Computed values

[HSE06+BSE] ordered Sr0.75Ca0.25O (Pm-3m), [001] axis strained uniaxially by +1%: refractive index at 589 nm with excitons = 2.042
[HSE06+BSE] PbBiO2F (P2_1/m): refractive index at 589 nm with excitons = 2.422
[HSE06+BSE] γ-TeO2, -3.6% [100] uniaxial strain, lateral dimensions fixed: refractive index at 589 nm with excitons = 2.452 [measured: unstrained TeO2 (phase not stated): refractive index = 2.26 (single crystal, at 630 nm, anomalous Bragg diffraction geometry)]
[HSE06+BSE] InAl2N3 (P-3m1), at 6 GPa: refractive index at 589 nm with excitons = 2.476
[G0W0+BSE] rock salt MgO: refractive index at 589 nm with excitons = 1.749 [measured: refractive index = 1.71 (at 2000 nm)]
[HSE06+BSE] PbHfO3 (R3c): refractive index at 589 nm with excitons = 2.556
[HSE06+BSE] YBiO2S (P3m1): refractive index at 589 nm with excitons = 2.808
[HSE06+BSE] GaAl2BN4 (I-4), external pressure of 4 GPa: refractive index at 589 nm with excitons = 2.275
[HSE06+BSE] ordered Al0.5Ga0.5N (Pmn2_1): refractive index at 589 nm with excitons = 2.312
[G0W0+BSE] AlN (F-43m): refractive index at 589 nm with excitons = 2.178 [measured: AlN (P63mc): refractive index = 2.1 (infrared)]
[HSE06+BSE] polar orthorhombic ZrO2, (010)-plane biaxial strain: -1%: refractive index at 589 nm with excitons = 2.348 [measured: unstrained ZrO2 (phase not stated): refractive index = 2.19 (average index)]
[HSE06+BSE] cotunnite HfO2 (Pnma), [010] axis strained uniaxially by -3%: refractive index at 589 nm with excitons = 2.349 [measured: unstrained HfO2 (phase not stated): refractive index = 1.95 (infrared)]
[HSE06+BSE] Mg2Zn3O5 (I4/mmm): refractive index at 589 nm with excitons = 2.020
[HSE06+BSE] GaAl3N4 (C2/m), at 8 GPa: refractive index at 589 nm with excitons = 2.363
[HSE06+BSE] ordered Mg0.5Zn0.5O (P-3m1), external pressure of 5 GPa: refractive index at 589 nm with excitons = 1.938
[HSE06+BSE] SiC (P4_2/mnm), (001)-plane biaxial strain: +1.6%: refractive index at 589 nm with excitons = 2.691 [measured: unstrained SiC (α, P63mc): refractive index = 2.68]
[HSE06+BSE] MgZn2S3 (P3m1), on the lattice of MgZn2Se3: refractive index at 589 nm with excitons = 2.567
[HSE06+BSE] SrSnO3 (Cmcm), [100] axis strained uniaxially by -0.8%: refractive index at 589 nm with excitons = 2.043
[HSE06+BSE] Pb2ZrTiO6 (Cm), -3% biaxial strain in the (010) plane: refractive index at 589 nm with excitons = 2.646 [measured: PbZr0.5Ti0.5O3 (alloy, P4mm): refractive index = 2.54 (film, ellipsometry at 633 nm)]
[HSE06+BSE] BaZrO3 (I4/mcm), (001)-plane biaxial strain: -3%: refractive index at 589 nm with excitons = 2.237
[G0W0+BSE] KLiO (Cmce), +1.5% [100]/[010] shear strain: refractive index at 589 nm with excitons = 1.833
[HSE06+BSE] β-Y2Si2O7, (100)-plane biaxial strain: -0.75%: refractive index at 589 nm with excitons = 1.851 [measured: unstrained Y2Si2O7 (phase not stated): refractive index = 1.731 (at 589 nm, least principal value)]
[HSE06+BSE] CsY2TlSe4 (P-6m2), [0001] axis strained uniaxially by +0.5%: refractive index at 589 nm with excitons = 2.815
[HSE06+BSE] LiGaS2 (I-42d): refractive index at 589 nm with excitons = 2.419